Formula & Symmetry & Case & measured & Method & Remark & Result \\
\hline
Na2MgPbSe4 & No. 82 & P = 1 GPa & - & BEEF-vdW & without LO-TO splitting & top zone-centre optical mode 291 cm^-1 \\
ordered Mg0.25Cd0.5Zn0.25Se & No. 6 & - & - & DD-RSH-CAM & - & calculated energy band gap 2.62 eV \\
ScAlRu2 & No. 225 & - & - & PET-OMAD-S (machine-learned potential) & - & cell volume per atom 14.5 Å³ per atom \\
RbTlS & No. 160 & - & - & DFT-LDA & - & cell volume per atom 31.5 Å³ per atom \\
V2In & I4/mmm & -1% biaxial strain in the (001) plane & - & r²SCAN & - & cell volume per atom 15.7 Å³ per atom \\
TaAu3 & No. 123 & - & - & r²SCAN & - & basal-plane ρe-ph at 300 K 10.47 uOhm cm; phonon-induced electrical resistivity in the c direction at 300 K 18.27 uOhm cm; EPC constant λ 0.406; electron mean free path (EMFP) at 300 K 8.508 nm \\
In4NAs3 & No. 160 & ε_biax = -0.8% in the (0001) plane & - & GGA-PBEsol & - & lowest zone-centre optic mode frequency (negative when imaginary) 31.87 cm^-1 \\
Ba2PbS3 & P-3m1 & - & - & WC & - & average electron effective mass 0.34 m_e \\
Gd2B & R-3m & - & - & SOGGA & - & total magnetic moment per atom 5.14 μB/atom \\
HgSnS2 & P63mc & - & - & r2SCAN+rVV10 & without LO-TO splitting & top zone-centre optical mode 319 cm^-1 \\
α′-Ga2S3 & No. 9 & - & formation enthalpy -516.3 kJ/mol (298 K) & GGA-PBEsol & - & ΔEf -0.70 eV/atom \\
Al5P3As2 & Imm2 & at 2 GPa & - & r²SCAN & - & cell volume per atom 20.9 Å³ per atom \\
ordered Cd0.25Zn0.75O & No. 115 & - & Cd0.25Zn0.75O (alloy, P63mc): band gap 2.46 eV (film, near-band-edge luminescence) & GGA-PBEsol & - & calculated smallest direct gap 0.186 eV \\
Cs2BiOF5 & No. 107 & - & - & SevenNet-0 (machine-learned potential) & - & lowest zone-centre optic mode frequency (negative when imaginary) 10.09 cm^-1 \\
Zn6S3Se2Te & No. 156 & ε_biax = -0.75% in the (0001) plane & - & GGA-PBEsol & - & cell volume per atom 21.4 Å³ per atom \\
ordered Ge0.875Si0.125 & No. 160 & - & - & PET-OMat-S (machine-learned potential) & - & lowest zone-centre optic mode frequency (negative when imaginary) 51.24 cm^-1 \\
KB3S5 & No. 1 & - & - & r²SCAN & - & cell volume per atom 20.9 Å³ per atom \\
ordered CdS0.25Se0.25Te0.5 & No. 111 & - & - & r²SCAN & - & ΔEf -0.65 eV/atom \\
CaHN & Pnma & on the lattice of SrHN & - & GGA-PBEsol & - & lowest zone-centre optic mode frequency (negative when imaginary) -52.71 cm^-1; mean clamped-ion dielectric constant 4.701; direction-averaged n(0) 2.168 \\
Cu2PbGeCl6 & No. 148 & - & - & HSE & - & ΔEf -0.85 eV/atom \\
TiAsH & No. 216 & - & - & HSE12 & - & cell volume per atom 15.6 Å³ per atom \\
CoTe2 & No. 205 & - & CoTe2 (Pnnm): band gap 0 eV (a metal, no gap) & HSE12 & - & calculated energy band gap 0.00 eV \\
TaCo2Cu & P4/mmm & - & - & r²SCAN & - & cell volume per atom 12.0 Å³ per atom \\
ordered CsMgAuSe0.5S1.5 & No. 8 & - & - & PBE0 & - & calculated energy band gap 3.74 eV \\